| formula | space group | system | experiment | theory | remark | result |
|---|---|---|---|---|---|---|
| WHfO4 | P4/mmm, tetragonal | -1.5% uniaxial strain parallel to [001] | - | DFT (PBEsol) | - | a 3.550 Å; lattice parameter c 4.794 Å; volumetric mass density 11.72 g/cm3; average nearest-neighbour interatomic distance 2.125 Å; shortest bond length from Hf to its first coordination sphere 2.168 Å; maximum distance from Hf to its first-shell neighbors 2.168 Å |
| ordered V5Sn1.5Si1.5 | P-62m, hexagonal | - | - | DFT (PBE) | - | N(E) within ~0.4 eV of EF 0.856 states/eV per atom |
| Zn2Mg2S3Se | P3m1, trigonal | - | - | PET-OMat-S (machine-learned potential) | - | second-order elastic constant C44 18.02 GPa; Poisson's ratio (Hill) 0.328; isotropic aggregate VP 5.178 km/s; shear sound speed (polycrystalline) 2.619 km/s; θD from the mean sound velocity 309.6 K |
| Ti3PtSi4 | Pm | -3% uniaxial strain along [001] | - | DFT (r2SCAN) | - | maximum distance from Ti to its first-shell neighbors 2.740 Å; average strain perpendicular to the loading direction 0.983 % |
| Sn4SSe2Te | Pm, monoclinic | - | - | rev-vdW-DF2 | - | formation energy from the elements -0.44 eV atom⁻¹ |
| ReMoW2S8 | P3m1, trigonal | +1.2% uniaxial strain parallel to [11-20] | - | GFN1-xTB (tight binding) | - | N(E) within ~0.4 eV of EF 0.263 states/eV per atom |
| GaP | F-43m | on the lattice of InP | unstrained GaP (zinc blende, F-43m): highest zone-centre phonon 367 cm⁻¹ (Raman spectroscopy) | MACE-MPA-0 (machine-learned potential) | without LO-TO splitting | highest Γ-point phonon frequency 244 1/cm |
| SiO2 | Cmce, orthorhombic | +1.5% uniaxial strain parallel to [010] | unstrained SiO2 (hexagonal): density 2650 kg/m³ (298 K) | DFT (PBEsol) | - | a 9.035 Å; b-axis lattice constant 10.36 Å; lattice parameter c 9.036 Å; volumetric mass density 1.888 g/cm3; average nearest-neighbour interatomic distance 1.612 Å; shortest bond length from O to its first coordination sphere 1.610 Å |
| naquite (FeSi) | - | -1.6% uniaxial strain parallel to [111] | unstrained FeSi (cubic, P213): band gap 0.06 eV (approximate, below 100 K; gap closes at higher temperature) | DFT (r2SCAN) | - | calculated Eg 0.31 eV |
| NiCoRuSi6 | P3m1, trigonal | - | - | r2SCAN+rVV10 | - | N(E) within ~0.2 eV of EF 0.295 states/eV per atom |
| ordered In0.75Ga0.25Se | P3m1, trigonal | -2.4% uniaxial strain parallel to [1-100] | - | PBE+D3(BJ) | - | volume per atom 27.9 Å³/atom |
| ordered W0.25Mo0.75 | C2/m, monoclinic | under biaxial strain of -1.5% in the (010) plane | - | PET-OMat-S (machine-learned potential) | - | E_strained − E_unstrained 10.18 meV/atom; average in-plane stress (σxx + σyy)/2 (tensile > 0) -7.035 GPa |
| AlGa2InSe4 | P3m1, trigonal | - | - | HSE06@PBE | - | calculated Eg 1.50 eV |
| Sn2ZrTiO6 | R3m | - | - | PBE0 | - | calculated lowest direct bandgap 3.995 eV |
| TiZrS2Se2 | P3m1, trigonal | (0001) biaxial strain, ε∥ = -3%, ε⊥ = 0 | - | PBE+D3(BJ) | - | calculated Eg 0.00 eV |
| Al2Ga3P2Sb3 | Cm, monoclinic | - | - | PBE0@PBE | - | calculated lowest direct bandgap 1.670 eV |